DFT results

* SrAu2SiS4 in I222: PET-MAD-S 1.6 (machine-learned potential) (remark: without LO-TO splitting) highest Γ-point phonon frequency 493 1/cm
* CoNiZnO4 in Imma, at 5 GPa: BEEF-vdW calculated energy gap 0.00 eV
* Y4PdAu2Zn in R-3m: optB86b-vdW density of states within about 0.2 eV of the Fermi energy 0.611 states/eV per atom
* antifluorite K2O: rMS-RPBEl calculated energy gap 2.00 eV
* GePtSiZr2 in #87: r2SCAN density of states within about 0.4 eV of the Fermi energy 0.427 states/eV per atom
* ordered VAuAl1.5Ga0.5 in #69: PET-MAD-S 1.6 (machine-learned potential) bulk elastic modulus 146 GPa
* CaHPZn in #186: SevenNet-l3i5 (machine-learned potential) (remark: without LO-TO splitting) highest Γ-point phonon frequency 1352 1/cm
* RbAlS2 in P42/m: HSE06 calculated lowest direct bandgap 4.277 eV, median of the optical transition energies 8.586 eV, energy difference ΔE with respect to the Immm phase 4.49 meV per atom
* C3H5NTe2 in #2: rVV10 (remark: doubtful) electron band mass 1.14 m_0
* CaSScSe in #160, at the lattice parameters of CaYSeS: BEEF-vdW density of states within about 0.2 eV of the Fermi energy 0.591 states/eV per atom, mean Fermi velocity ⟨vF⟩ 3.628 10⁵ m/s
* BaHg2 in #74: HSE06 density of states within about 0.4 eV of the Fermi energy 0.639 states/eV per atom, Hill shear modulus 6.62 GPa, E_Hill 18.03 GPa, Poisson's ratio (Voigt–Reuss–Hill average) 0.362, longitudinal wave velocity of the polycrystalline aggregate 1.812 km/s, transverse sound velocity vt of the polycrystalline aggregate 0.842 km/s
* CrCuO3SSr2 in #59, moments aligned ↑↑↓↓: TASK maximum atom-resolved spin moment 2.928 μB
* W2VS3Se3 in Cm, +1.5% biaxial strain in the (100) plane: r²SCAN+D3(BJ) cell length a 15.45 Å, unit cell dimension b 3.292 Å, length of lattice vector c 7.458 Å, ρ 7.144 g/cm3, ⟨dNN⟩ 2.421 Å, minimum first-shell distance around W 2.372 Å
* ordered Cd0.2Hg0.4Zn0.4S in #20, at the lattice parameters of MgHg2Zn2S5: HSE12s calculated energy gap 1.64 eV
* orthorhombic GeN2Zn, +1.5% [100] uniaxial strain: PBEsol harmonic average of the effective mass of holes over crystal directions 0.556 m_0, strain energy 1.923 meV per atom, stress along the uniaxial loading direction (positive for tension) 3.938 GPa
* Cu2GeSe3 in #36, (010)-plane biaxial strain: -1.5%, cell clamped out of plane: HSE06 calculated energy gap 1.04 eV [lab value: unstrained Cu2GeSe3 (Imm2): band gap = 0.8 eV]
* RuTa5W4 in #123: PBEsol (remark: without LO-TO splitting) highest Γ-point phonon frequency 215 1/cm
* NbRh5V4 in #123, +1.2% [100] uniaxial strain: MACE-MPA-0 (machine-learned potential) strain energy 1.824 meV per atom, stress along the uniaxial loading direction (positive for tension) 3.363 GPa
* Sr3As2 in Fdd2: HISS electron band mass 0.23 m_0
* As2Sc4Se3 in #12: HSE06 calculated lowest direct bandgap 0.968 eV
* SSnTaTe3 in #156: r2SCAN density of states within about 0.2 eV of the Fermi energy 0.740 states/eV per atom
* AgCo2GaTe4 in #121: HSE06 (remark: not the ground state; doubtful) calculated energy gap 0.00 eV
* Al2O6Te in #162: PBEsol elastic stiffness c13 154.1 GPa, elastic stiffness c33 393.4 GPa, elastic stiffness c44 204.2 GPa, Poisson's ratio (Voigt–Reuss–Hill average) 0.218, longitudinal wave velocity of the polycrystalline aggregate 9.079 km/s, transverse sound velocity vt of the polycrystalline aggregate 5.449 km/s
* Au4Li3Mn2 in #12: PET-OMat-S (machine-learned potential) (remark: without LO-TO splitting) highest Γ-point phonon frequency 370 1/cm
* ordered SbGaS0.5Se2.5 in #8, +1.5% [001] uniaxial strain: HSE06+D3 calculated lowest direct bandgap 1.181 eV, strain energy 0.896 meV per atom, stress along the uniaxial loading direction (positive for tension) 0.851 GPa
* BaO5Sn2 in #12: PBEsol electron band mass 0.27 m_0
* BaKP in #216, +2.4% isotropic strain within the (110) plane: PBEsol strain energy 5.087 meV per atom, mean in-plane stress σ∥ (positive = tensile) 1.009 GPa
* Ba2CoS6U in #225: MGGAC maximum atom-resolved spin moment 1.208 μB
* ThS2 in P4/nmm: AM05 V/N 22.1 Å3/atom [lab value: ThS2 (Pnma): volume = 22.29 Å³/atom (diffraction)]
* O12Ti2W3 in #60: r2SCAN V/N 17.3 Å3/atom
* ordered Bi2Te2Se0.5S0.5 in #10, -2.25% strain along [010], no Poisson relaxation: evGW@r²SCAN calculated energy gap 0.69 eV
* AgCuGa3Ni3 in #25: r2SCAN V/N 13.0 Å3/atom